[GGA-PBE] Bi2O2S (I4/mmm, No. 139): average volume per atom = 18.2 Å^3/atom
[SevenNet-l3i5 (machine-learned potential)] Zr3O (P6_322, No. 182): average volume per atom = 18.2 Å^3/atom [experiment: Zr3O (R-3c): volume = 17.83 Å³/atom (diffraction)]